Calculated properties

LDA predicts that TaNbW2S8 [Pmm2] has a volume of 18 Å³/atom.
PET-MAD-S 1.6 (machine-learned potential) predicts that PTaC$_2$ [P3m1, #156] (remark: doubtful: it relaxed to a cell whose proportions differ from the given one's by over 8%) has a volume of 16 Å³/atom.
PET-OMAD-S (machine-learned potential) gives cubic BSb a volume of 18 Å³/atom.
GGA-PBEsol predicts that ZrSi$_4$C$_3$Ge$_2$ [R3m, #160] (P = 6 GPa) (remark: doubtful: the cells may differ in a second way, such as a distortion that only some of them made, so their differences needn't come from the stated change) has a volume of 13 Å³/atom.
r2SCAN+rVV10 gives Mo$_3$VSe$_4$Te$_4$ [Cm, #8] a volume of 23 Å³/atom.
revTPSS gives InAlN2 [R3m] (-0.8% uniaxial strain along [0001]) a volume of 13 Å³/atom.
Tersoff (force field) gives Ge7Si [R3] a volume of 21 Å³/atom.
GGA-PBE predicts that Ni$_4$SiGe$_3$ [Pm, #6] (+2% isotropic strain within the (010) plane) has a volume of 13 Å³/atom.
GGA-PBE gives Sr2RhO2S2 [I4/mmm] a volume of 18 Å³/atom.
r²SCAN predicts that YLuSi2O7 [C2] has a volume of 13 Å³/atom.
WC predicts that alpha-WO$_3$ [P4/ncc, #130] has a volume of 13 Å³/atom. Measurements on it find a volume of 13.74 Å³/atom (diffraction).
r²SCAN gives SiSn [P63mc] a volume of 27 Å³/atom.
LDA predicts that AgPtAu$_2$ [P-6m2, #187] has a volume of 16 Å³/atom.
GGA-PBEsol gives CdMgSeTe [P4/mmm] a volume of 24 Å³/atom.
GGA-PBE predicts that BaSi$_6$N$_8$ [Imm2, #44] (+1% isotropic strain within the (100) plane) has a volume of 12 Å³/atom.
GGA-PBEsol predicts that TaNb$_2$Si$_3$C$_6$ [P3m1, #156] has a volume of 12 Å³/atom.
MACE-MPA-0 (machine-learned potential) gives GeSb$_2$Se$_4$ [I-4m2, #119] a volume of 27 Å³/atom.
non-SCC DFTB (tight binding) predicts that β-quartz SiO$_2$ has a volume of 13 Å³/atom. In the lab, it shows a volume of 13.23 Å³/atom (diffraction).
GGA-PBEsol predicts that ZrAl$_2$Sn [Pmm2, #25] (under uniaxial strain of +2% in the [100] direction) has a volume of 20 Å³/atom.
LDA predicts that ZrTiO$_4$ [Cm, #8] (under uniaxial strain of -0.8% in the [010] direction) has a volume of 13 Å³/atom.
LDA gives TiPt2PdSi4 [Pm] (-4.5% biaxial strain in the (001) plane) a volume of 14 Å³/atom.
GGA-PBEsol gives In5PBiSb3 [R3m] a volume of 33 Å³/atom.
r²SCAN predicts that Pb2InVO6 [P4/mmm] has a volume of 13 Å³/atom.
PET-OMat-S (machine-learned potential) predicts that ScB$_3$P$_4$ [R3m, #160] (P = 3 GPa) has a volume of 14 Å³/atom.
PBE+D3(BJ) predicts that PtTe [R-3m, #166] (+1% isotropic strain within the (0001) plane) has a volume of 22 Å³/atom. Experiment gives unstrained PtTe (R-3m) a volume of 22.65 Å³/atom (diffraction).
SevenNet-l3i5+D3(BJ) (machine-learned potential) gives CaMg$_2$Bi$_2$ [P-3m1, #164] a volume of 29 Å³/atom. As measured, it has a volume of 29.76 Å³/atom (diffraction).
PET-MAD-S 1.6 (machine-learned potential) gives Na$_2$PtO$_3$ [Fddd, #70] (-1% isotropic strain within the (001) plane) a volume of 11 Å³/atom. In experiments on unstrained Na2PtO3 (Fddd), the volume is 11.17 Å³/atom (diffraction).
GGA-PBEsol predicts that zinc-blende SnS has a volume of 33 Å³/atom. As measured, SnS (Pnma) has a volume of 24.31 Å³/atom (diffraction).
PET-OMat-S (machine-learned potential) predicts that YbO [Fm-3m, #225] has a volume of 13 Å³/atom. Measurements on it find a volume of 14.35 Å³/atom (diffraction).
GGA-PBEsol gives Ba$_3$Pb$_3$Nb$_4$S$_{16}$ [C2/m, #12] a volume of 27 Å³/atom.
SevenNet-0+D3(BJ) (machine-learned potential) gives Mg$_3$CdZn$_4$O$_8$ [Pm, #6] a volume of 13 Å³/atom.
PET-OMAD-S (machine-learned potential) predicts that Mg$_3$Hg$_2$ZnS$_6$ [P3m1, #156] has a volume of 23 Å³/atom.